First-principles data

crystal & space group & case & theory & computed band gap [eV] & lab value \\
\hline
ZnMgCd$_{4}$Se$_{2}$Te$_{4}$ & P3m1, No. 156 & - & PBEsol & 0.47 & - \\
ScGaO$_{3}$ & R3m, No. 160 & - & GW (G0W0@PBEsol) & 3.46 & - \\
zinc-blende SiGe & - & - & HSE06 & 1.15 & Si0.5Ge0.5 (alloy, amorphous): optical gap = 1.45 eV (film, hydrogenated a-Si,Ge:H, about 50 at.% Ge, glow discharge, Tauc plot) \\
InY$_{3}$N$_{4}$ & Pm$\bar{3}$m, No. 221 & - & HSE06 & 0.49 & - \\
Y$_{2}$GeSiO$_{7}$ & Pm, No. 6 & +1% biaxial strain in the (001) plane & HSE06@PBE & 5.93 & - \\
AlIn$_{3}$P$_{4}$ & R3m, No. 160 & - & LDA & 0.87 & AlIn3P4 (alloy, P63mc): band gap = 2.05 eV (nanostructure, 300 K, cathodoluminescence) \\
MgSi$_{3}$ & P$\bar{6}$m2, No. 187 & - & SCAN & 0.00 & - \\
ReO3-type tungsten(VI) oxide & - & - & GW (G0W0@PBE) & 1.00 & WO3 (phase not stated): band gap = 2.8 eV (indirect, approximate) \\